DFT results

We ran PET-OMat-S (machine-learned potential) on Ag2HgGeS2Te2 in Aem2 and found that its formation energy per atom is -0.15 eV per atom.
When Mg5Hg2Se3Te4 in R3m is calculated with DFT-PBEsol, the formation energy per atom is -0.75 eV per atom.
When Ag2MnSnS4 in I-4 is calculated with hybrid DFT (HSE06), the formation energy per atom is -0.57 eV per atom.
When MgLi2SnS4 in I-42m is calculated with RPA@r2SCAN, the formation energy per atom is -1.33 eV per atom.
We ran DFT-PBEsol on Ba2MgSb2 in P-3m1 and found that its formation energy per atom is -0.69 eV per atom.
We ran r2SCAN+D3(BJ) on C38H52N2O2 in P-1 and found that its formation energy per atom is -0.17 eV per atom.
We ran RPA@r2SCAN on LiScO2 in R-3m and found that its formation energy per atom is -3.10 eV per atom.
When TaNbWRu3 in P4mm is calculated with DFT-PBEsol, the formation energy per atom is -0.09 eV per atom.
We ran DFT-PBEsol on ScPd5Sb in P4/mmm and found that its formation energy per atom is -0.70 eV per atom.
We ran hybrid DFT (HSE06) on YAlC in Cmcm (remark: doubtful: it includes the strain energy of another functional's geometry) and found that its formation energy per atom is -0.51 eV per atom.
We ran SevenNet-0 (machine-learned potential) on Cs2SrSnGeS4 in Cm and found that its formation energy per atom is -1.09 eV per atom.
We ran DFT (r2SCAN) on Hf3FeRh2 in P4/mmm (remark: doubtful) and found that its formation energy per atom is -0.67 eV per atom.
We ran DFT-PBEsol on Au3Ge in Pmmn and found that its formation energy per atom is 0.03 eV per atom.
When Ca2LiZn3Al4 in P-4m2 is calculated with r2SCAN+rVV10, the formation energy per atom is -0.24 eV per atom.
When Ca2Pt2Hg in Immm is calculated with DFT (LDA) (remark: doubtful: it includes the strain energy of another functional's geometry), the formation energy per atom is -0.81 eV per atom.
Experimentally, SnSe (Pnma) has a formation enthalpy of -91 kJ/mol (298 K, thermochemical tables). When NaCl-type SnSe (Pmmn before relaxation) is calculated with rev-vdW-DF2, the formation energy per atom is -0.48 eV per atom.
We ran DFT-PBEsol on SiGeO4 in P21 and found that its formation energy per atom is -2.25 eV per atom.
We ran vdW-DF2 on FrAg3S2 in P-3m1 (remark: doubtful: it relaxed to a cell whose proportions differ from the given one's by over 8%) and found that its formation energy per atom is -0.57 eV per atom.
When MgCdPt4Ga2 in Cmmm is calculated with DFT-PBEsol, the formation energy per atom is -0.57 eV per atom.
We ran DFT (LDA) on AgGaSTe in P3m1 (remark: doubtful: it includes the strain energy of another functional's geometry) and found that its formation energy per atom is 0.01 eV per atom.
When Cs2GeClBr3 in Immm is calculated with SCAN (remark: doubtful: it includes the strain energy of another functional's geometry), the formation energy per atom is -1.61 eV per atom.
We ran PET-OMat-S (machine-learned potential) on Mn2Fe2Al7 in C2/m and found that its formation energy per atom is -0.28 eV per atom.
We ran r2SCAN-L on BeAg2GeSe4 in Ama2 (remark: doubtful: it includes the strain energy of another functional's geometry) and found that its formation energy per atom is -0.25 eV per atom.
When ScTiPbN in P-3m1 is calculated with hybrid DFT (HSE06), the formation energy per atom is -1.13 eV per atom.